DFT results

Mg4La (space group I4/m, #87) by r²SCAN → phonon-limited resistivity at 300 K 41.6 μΩ cm
Au2Ga2Se3Te (space group C2, #5) by r²SCAN → formation energy -0.36 eV per atom
Ga3AlN4 (space group R3m, #160) by HSE06 → formation energy -0.78 eV per atom
SrAgLiSi2 (space group I-4m2), on the lattice of SrAgCuSi2 by r²SCAN → resistivity from phonons at 300 K (in the basal plane) 18.64 μΩ cm, resistivity from phonons at 300 K (along c) 12.13 μΩ cm, electron-phonon coupling constant λ 0.374, electrons' mean free path at 300 K 9.581 nm
Ca3BPO3 (space group P63/mmc) by SCAN+rVV10 (remark: doubtful) → hole mass (harmonic mean over directions) 1.542 m_e
SrCa2Te3 (space group P-3m1, #164) by optB88-vdW → electron effective mass 0.33 electron masses
B1 ZrC by PET-OMAD-S (machine-learned potential) → shear modulus (Hill average) 141.1 GPa, Young's modulus (Hill average) 351.3 GPa, elastic constant C11 493.0 GPa, elastic constant C12 97.92 GPa, elastic constant C44 112.3 GPa, Poisson's ratio (Hill average) 0.245; vs lab value: shear modulus = 172 GPa (single crystal, 298 K, carbon-deficient, C/Zr 0.94-0.89), Young's modulus = 388 GPa (polycrystal, 298 K), C11 = 472 GPa (cubic, single crystal, 298 K), C12 = 98.7 GPa (cubic, single crystal, 298 K), C44 = 159.3 GPa (single crystal, 298 K, carbon-deficient, ZrC0.89 to ZrC0.94), Poisson's ratio = 0.2
Sn6S5Se (space group P-3m1, #164) by HSE03 → calculated band gap 0.00 eV
MgGa3 (space group P4/mmm, #123) by r²SCAN → formation energy -0.05 eV per atom
Ga6Sb3Se2S (space group C2/m, #12) by PET-OMAD-S (machine-learned potential) → volume 21.2 Å³ per atom
NaK2P (space group Fm-3m) by r2SCAN+D3(BJ) → formation energy -0.25 eV per atom
TaTiN2 (space group Pmn21, #31) by rMS-RPBEl → formation energy -0.83 eV per atom
Cd4MgSe2Te3 (space group Imm2, #44) by BEEF-vdW → formation energy -0.60 eV per atom
SnHfO3 (space group R3m, #160) by r2SCAN-L → volume 14.3 Å³ per atom
α-Ta2C (space group P-3m1), +0.8% biaxial strain in the (11-20) plane by r2SCAN+SOC (remark: doubtful) → mean Fermi velocity 3.720 10⁵ m/s
BeHg3TeS3 (space group R3m, #160), -0.8% uniaxial strain along [1-100] by MACE-MPA-0 (machine-learned potential) → volume 25.5 Å³ per atom